First-principles data

formula; symmetry; system; experimental value; functional; remark; result
GaBNAs; P-6m2; at p = 0.5 GPa; -; rev-vdW-DF2; doubtful: two programs disagree under rev-vdW-DF2; calculated band gap 0.15 eV
Al4SnSiSe2; I-4; -; -; DFT-HSE06; -; calculated band gap 1.51 eV
CsRbV2N4; F-43m; +2% [110] uniaxial strain; -; DD-RSH-CAM; -; calculated band gap 1.34 eV
BeZn3S3Se; R3m; -; -; PET-OMat-S+D3(BJ) (machine-learned potential); without LO-TO splitting; top optical phonon 502 cm⁻¹
Al3Ni2; Immm; +1% equibiaxial strain in (100); -; optB88-vdW; -; density of states within about 0.2 eV of the Fermi level 0.430 states/eV per atom
Sc2Te3; Immm; -; Sc2Te3 (Fddd): volume 29.41 Å³/atom (298 K, diffraction); DFT (LDA); -; volume 27.6 Å³ per atom
NbNi3; Pm-3n; -; -; DFT-HSE06; without LO-TO splitting; top optical phonon 377 cm⁻¹
SnSb2Te4; R-3m; -1.2% equibiaxial strain in (0001); "unstrained SnSb2Te4 (R-3m): a = 4.31, c = 41.7 Å (diffraction); unstrained SnSb2Te4 (trigonal, R-3m): density 6.493 g/cm³ (calculated from lattice parameters)"; r²SCAN+rVV10; -; "lattice constant a 4.281 Å; lattice constant c 42.69 Å; density 6.417 g/cm³; mean distance to the nearest neighbour 3.042 Å; shortest distance from Sn to its first shell of neighbours 3.116 Å; longest distance from Sn to its first shell of neighbours 3.116 Å"
SnPb3CGe3; P3m1; -; -; sX-LDA; -; calculated band gap 0.00 eV
Ti3AlC; Pm-3m; +2.4% biaxial strain in the (001) plane; -; mBEEF; -; "density of states within about 0.2 eV of the Fermi level 0.641 states/eV per atom; energy relative to the unstrained cell 16.77 meV/atom; mean in-plane stress, positive in tension 7.342 GPa"
LaAuZnGa2; I-4m2; -; -; DFT-HSE06; -; volume 20.4 Å³ per atom
SrCa2Se3; P-3m1; -; -; MACE-MPA-0+D3(BJ) (machine-learned potential); -; "shear modulus (Hill average) 33.52 GPa; Young's modulus (Hill average) 82.88 GPa; elastic constant C11 94.34 GPa; elastic constant C12 27.92 GPa; elastic constant C13 34.88 GPa; elastic constant C33 87.37 GPa"